DFT results

Ba1 Cu2 Se2 (Pnma)
functional: HSE06
length of lattice vector a: 9.674 Å
b lattice parameter: 4.218 Å
c: 10.79 Å
calculated density: 6.371 g/cm3
average nearest-neighbor distance: 2.628 Å
shortest interatomic distance: 2.467 Å
experimental value: a = 9.575, b = 4.202, c = 10.755 Å (295 K, powder XRD, on the paper's own axes)

Cu2HfSe3 (P21/m), neutral Se vacancy (next to 3 Cu and 1 Hf), 24-atom cell, from the pure elements
functional: vdW-DF-C09
remark: doubtful: it includes the strain energy of another functional's geometry
formation energy: 3.11 eV

Al7 As4 Ga1 P4 (Cm)
functional: SCAN+rVV10
remark: doubtful: it includes the strain energy of another functional's geometry
E_form: -0.62 eV per atom

Ba1 Ca1 Cu2 Si2 (P-3m1), (11-20) face, 4.1 Å thick layer
functional: r2SCAN
DOS within ~0.2 eV of E_F: 0.903 states/eV per atom

Ba3 Mg2 (P4/mmm), (101) face, 16.8 Å thick layer
functional: HSE03
WF: 2.67 eV

As3 In4 P1 (Pm), substitutional selenium impurity at the phosphorus site (SeP), substituted fraction x = 1/4
functional: rev-vdW-DF2
remark: doubtful: it includes the strain energy of another functional's geometry
ΔE_sub: -0.31 eV

D022 NbAl3
functional: r2SCAN
length of lattice vector a: 3.830 Å
c: 8.569 Å
experimental value: a = 3.844, c = 8.605 Å (D022)

Al1 Co2 Ni1 Pt2, (010) slab, film thickness ~7 Å, plane indexed on the ordered lattice, Ru replacing the outermost Al atoms
functional: HISS
theoretical E_gap: 0.00 eV

La1 N1 Ru2 Si2 (I4/mmm), (100) face, 6.1 Å thick layer
functional: HSE06
remark: doubtful: it includes the strain energy of another functional's geometry
surface energy: 2.10 J/m²

Al1 Fe1 Ir1 Nb1 (F-43m), (110) face, 8.6 Å thick layer
functional: PBEsol
remark: doubtful
theoretical E_gap: 0.00 eV

Cu5 Si1 (P-62m), (10-10) face, 15.2 Å thick layer
functional: HSE06
WF: 4.22 eV

Ba3 Fe2 O9 Sr1 (P-3m1), neutral iron-site vacancy (VFe), supercell of 45 atoms
functional: MS-B86bl
remark: not the ground state
theoretical widest DOS gap near the Fermi level E_F: 0.826 eV
theoretical energy separation between the highest filled and lowest empty states: 0.000 eV

Mg1 Sn1 Sr1 (Pnma), (001) face, 17.5 Å thick layer
functional: PBEsol+D3(BJ)
ionization potential (IP): 1.65 eV

Cu2 Nb1 (I4/mmm), (100) face, 8.1 Å thick layer
functional: r2SCAN+SOC
DOS within ~0.2 eV of E_F: 0.766 states/eV per atom

F6 Sr1 Ti1 (Fm-3m)
functional: PBEsol
polycrystalline shear modulus in the Voigt-Reuss-Hill approximation: 19.97 GPa
Young's modulus E in the Hill approximation: 53.19 GPa
elastic constant C11: 137.7 GPa
elastic constant C12: 10.18 GPa
elastic constant C44: 6.69 GPa

Cu5 Sb1 (C2/m)
functional: PBEsol
remark: without LO-TO splitting
maximum zone-center phonon frequency (no LO-TO splitting): 215 cm-1